Simulation summary

PBE+D3 predicts that AlB2-type MgB2 [P6/mmm] has an atomic volume of 9 A^3/atom. In experiments on it, the volume is 9.68 Å³/atom (diffraction). DFT (PBEsol) predicts that Ir2S3 [Pbcn] has an atomic volume of 15 A^3/atom. LC-ωPBE gives KH3Se2O6 [Pbcn] (using the r2SCAN-rVV10 relaxed structure) a calculated band gap of 11.7 eV. Experiment gives it an optical gap of 4.88 eV (single crystal, 293 K, optical absorption edge). r2SCANh gives chalcopyrite AgFeSe2 a lattice constant a of 5.946 Å and a unit-cell parameter c of 10.973 Å. revPBE+D3 predicts that Li2Pt3B [P4332] has a lattice constant a of 6.701 Å. Experiment gives it a = 6.755 Å. rVV10 predicts that C-type Y2O3 has a bulk modulus of 140 GPa. Measurements on it find a bulk modulus of 150 GPa (cubic). DFT (PBE) predicts that h-LuMnO3 [P63cm] has an E_form of -2.6 eV atom⁻¹. PBE+D3 gives galena (PbS) [Fm-3m] (remark: of the electrons alone, at long wavelengths) a refraction index of 4.14 and an optical birefringence of 0.000. Measurements on PbS (Fm-3m) find a refractive index of 3.91 (average index, visible light).